Computed values

Q: What does PBEsol, harmonic, on the crystal relaxed again in that give for Be (space group P63/mmc) (remark: without LO-TO splitting)?
A: The highest zone-center phonon is 698 cm⁻¹.

In experiments on KHF2 (I4/mcm), a = 5.68, c = 6.82 Å (F5_2 type).
Q: What does DFT (LDA) give for tetragonal KHF2?
A: The lattice constant a is 5.461 Å and the lattice constant c is 6.513 Å.

As measured, ScN (Fm-3m) has a formation enthalpy of -313.8 kJ/mol (298.15 K).
Task: estimate the revTPSS result for rock-salt ScN (space group Fm-3m).
Answer: formation energy -2.0 eV per atom

In the lab, Pb5(PO4)3Cl (P63/m) shows a refractive index of 2.06 (pyromorphite, at 589 nm) and a size of the birefringence of 0.008 (pyromorphite, single crystal, at 589 nm).
Q: What does BLYP give for lead chlorapatite (Pb5(PO4)3Cl) (remark: of the electrons alone, at long wavelengths)?
A: The refractive index is 2.03 and the birefringence is 0.00348.

Task: estimate the r2SCANh result for CaBi2 (space group Cmcm).
Answer: formation energy -0.6 eV per atom

Q: What does DFT (LDA) give for Cs2HfF6 (space group P-3m1) (remark: the highest of several in any direction)?
A: The LO phonon at Γ is 545 cm⁻¹.

Experiment gives CsVO3 (Pbcm) a volume of 19.11 Å³/atom (diffraction).
Q: What does SCAN give for CsVO3 (space group Pbcm)?
A: The volume is 19 Å³ per atom.

Q: What does rev-vdW-DF2 give for B6O (space group R-3m)?
A: The elastic constant C33 is 460 GPa, the elastic constant C44 is 176 GPa and the elastic constant C66 is 230 GPa.